Calculated properties

Ni₂B in I4/mcm, #140, (211) surface, no spin | r2SCAN | E_surf 2.41 J m-2
Co₇Si₁₈ in R-3m, #166 | r2SCAN | rigidity modulus 66 GPa | E 175 GPa
clinopyroxene ZnSiO3 in C2/c, interstitial Na | r²SCAN, against HSE06's band edges | donor ionisation energy (EC − ED) 0.56 eV | deepest defect transition level, from the nearer of the VBM and CBM 0.56 eV
Ba4LaO5 in I4 | r2SCAN | D_calc 6.29 g cm⁻³ | ΔE vs. competing phases 28 meV per atom | E_coh 5.46 eV/atom | DOS at the Fermi level 0.21 per eV per atom
La₂O in P4/mmm, #123 | r²SCAN+rVV10 | rigidity modulus 32 GPa | E 84 GPa
K₄Rb₆Cs₄Si₄Te₃F₂₄ in R-3m, #166 | r2SCAN | net spin moment 0.00 μB/atom
KTmZrSe4 in P-1 | r²SCAN+rVV10 | bulk modulus 30 GPa
Co₂CrV in Fm-3m, #225 | r2SCAN | formation energy -0.03 eV/atom
Cs2HgSnS4 in C2/c | r²SCAN+rVV10 | rigidity modulus 10 GPa | E 26 GPa
Li2S in P42/mnm | r2SCAN | formation energy -1.40 eV/atom [expt.: Li2S (Fm-3m): formation enthalpy = -441.4 kJ/mol (298 K)]
RhNiTbAs₂ in P4/nmm, #129 | r2SCAN | formation energy -0.95 eV/atom
Zr6Pt7Ga16 in Fm-3m | r2SCAN | formation energy -0.73 eV/atom
Al₄Gd₂CaSiO₁₂ in I4₁/acd, #142 | r2SCAN (remark: the magnetic order is undecided) | largest atomic magnetic moment 6.86 μ_B | saturation magnetisation μ_0M_s 0.00 T | energy of the lowest non-ferromagnetic order relative to the ferromagnetic state -1 meV per magnetic atom
Fe₉AcSi₄ in R-3m, #166 | r2SCAN | computed bandgap 0.00 eV
Zr₁₀Te₁₁ in R3m, #160, no spin | r2SCAN | formation energy -1.00 eV/atom
TiMgCu₂Te₄ in P-42m, #111 | r²SCAN+rVV10 | bulk modulus 41 GPa
Ga₃InS₅ in C2, #5 | r²SCAN+rVV10 | formation energy -0.74 eV/atom
Ba₇Sr₆HgO₂₈ in P-1, #2 | DD-r²SCANH with spin-orbit coupling | computed bandgap 4.74 eV
Li2CuZn in Fm-3m, (331) surface | r2SCAN | work function 3.28 eV
ScNi₂NaO₆ in Cc, #9 | r²SCAN+U+rVV10 | cell volume per atom 12.1 Å3/atom
Ge₂SiSe₄Br₄ in P222₁, #17 | r²SCAN+rVV10 | rigidity modulus 6 GPa | E 14 GPa
gamma2-Al₈Mn₅ in R3m, #160, (10-11) surface | r2SCAN | F adsorption energy (r2SCAN) -2.07 eV
LiGaSi2N4 in I-4 | HSE06 | formation energy -1.03 eV/atom
V₃RhMg₂O₈ in R-3m, #166 | r2SCAN | cell volume per atom 10.7 Å3/atom
CoSi4 in R-3m | a learned potential, on a structure that the potential relaxed and DFT didn't | volume of the MLFF-optimized structure without DFT optimization 14.09 Å3/atom | E_f (MLIP energy and geometry, not DFT-relaxed) -0.037 eV/atom | ML-potential decomposition energy (negative if stable, structure relaxed by the potential and not by DFT) 199 meV per atom
Al₃FeMnCrSi₃ in C2/m, #12, (100) surface, no spin | r2SCAN | E_surf 2.04 J m-2
Mg4N2S in Pnma, La on Mg's site | a hydrogen-like model (on r²SCAN+rVV10's band mass) (remark: a hydrogen-like estimate) | min(ET − EV, EC − ET) for the deepest defect level in HSE06 0.01 eV | ionisation energy of the La donor (E_CBM − ED) from HSE06 0.01 eV
AlY₂Si in Amm2, #38 | r2SCAN | cell volume per atom 23.5 Å3/atom
GaPt₄Mg in I4/mmm, #139 | r2SCAN | D_calc 16.06 g cm⁻³ | ΔE vs. competing phases 55 meV per atom | E_coh 5.18 eV/atom | DOS at the Fermi level 0.68 per eV per atom
Zn₂₃Zr₆Si in Fm-3m, #225 | r2SCAN | net spin moment 0.00 μB/atom
PbAu₂Ca₆Cs₂Sb₃ in I4mm, #107 | r²SCAN+rVV10 | net spin moment 0.00 μB/atom
TlLa4AlTiTa4O20 in P-1, (001) surface | r2SCAN | ionisation energy 7.41 eV